DFT results

According to PET-MAD-S 1.6 (machine-learned potential), InBP2 in R3m has a volume of 18 Å³ per atom.
At the PBEsol level, Co2NiPtGe2Si2 in P4mm shows a volume of 13 Å³ per atom.
At the rVV10 level, F2 Li1 in No. 64 shows a volume of 10 Å³ per atom.
According to vdW-DF-cx, Ge5 Si1 in No. 119 has a volume of 23 Å³ per atom.
According to SevenNet-0 (machine-learned potential), Mo1 Ni2 Si2 Ti1 in No. 26 has a volume of 13 Å³ per atom.
According to r2SCAN, N5 Nb1 Ti3 Zr1 in No. 107 (+1.5% biaxial strain parallel to (001)) has a volume of 11 Å³ per atom.
According to MEAM (force field), tetrataenite (NiFe) has a volume of 12 Å³ per atom. When it is measured, the volume is 11.49 Å³/atom (diffraction).
At the PET-MAD-S 1.6+D3(BJ) (machine-learned potential) level, demicheleite-(Br) (BiSBr) in Pnma (-1% biaxial strain in the (010) plane) shows a volume of 27 Å³ per atom. When unstrained BiSBr (Pnma) is measured, the volume is 26.00 Å³/atom (diffraction).
According to PBEsol, In5Al2Sb7 in R3m has a volume of 33 Å³ per atom.
According to MACE-MPA-0+D3(BJ) (machine-learned potential), Hf2 S8 Sn1 Ti1 in No. 8 (-3% biaxial strain parallel to (100)) has a volume of 20 Å³ per atom.
At the PBEsol level, thortveitite-type cadmium pyrovanadate (-3.6% biaxial strain parallel to (001)) shows a volume of 14 Å³ per atom. As measured, unstrained Cd2V2O7 (P-1) has a volume of 12.79 Å³/atom (296 K, diffraction).
According to PET-OMat-S (machine-learned potential), lead(II) zirconate in No. 38 ([010] axis strained uniaxially by -2%) has a volume of 15 Å³ per atom. Measurements on unstrained PbZrO3 (Amm2) find a volume of 14.36 Å³/atom (diffraction).
According to PET-MAD-S 1.6 (machine-learned potential), ordered Sc0.75In0.25N in No. 12 (-2% biaxial strain parallel to (001)) has a volume of 11 Å³ per atom.
According to PBE, ordered Si1.5Ge1.5N4 in No. 6 (-1.2% biaxial strain parallel to (001)) has a volume of 11 Å³ per atom.
According to MACE-MPA-0 (machine-learned potential), Ge1 Pb1 in No. 216 has a volume of 32 Å³ per atom.
According to PBEsol, F9 Lu2 Y1 in No. 164 (remark: doubtful) has a volume of 14 Å³ per atom.